According to HSE06@PBE, Ga4TeSeS2 (P3m1, no. 156) (+1% biaxial strain in the (0001) plane) has a theoretical smallest direct gap of 0.945 eV.
According to PBE, ordered Mg0.4Zn0.6O (R3m, no. 160) has a theoretical smallest direct gap of 1.466 eV. As measured, Mg0.4Zn0.6O (alloy, wurtzite, P63mc) has an optical gap of 4.35 eV (film, 298 K, approximate, excitonic absorption edge, barrier layers, optical transmittance).
According to PBE, ordered Mg0.25Cd0.75Se (Amm2, no. 38) (+1.5% uniaxial strain along [100]) has a theoretical smallest direct gap of 0.837 eV.
According to LDA, a two-dimensional crystal of Cd2ZnCl6 has a theoretical smallest direct gap of 3.728 eV.
At the HSE06@PBE level, BiI3 (P-3, no. 147) (+3.6% biaxial strain in the (0001) plane) shows a theoretical smallest direct gap of 3.023 eV. In the lab, unstrained BiI3 (R-3) shows a smallest direct gap of 1.96 eV (single crystal, spectroscopic ellipsometry).
According to HSE06@PBE, Sn2HfGeSi2N8 (Pm, no. 6) (+1.6% biaxial strain in the (001) plane) has a theoretical smallest direct gap of 2.920 eV.
At the HSE06@PBE level, Li2TaNbO6 (C2, no. 5) (-0.5% uniaxial strain along [010]) shows a theoretical smallest direct gap of 5.896 eV.
According to GW (G0W0 from PBEsol), Sc2BiAlO6 (P-6m2, no. 187) (at 16 GPa) has a theoretical smallest direct gap of 3.045 eV.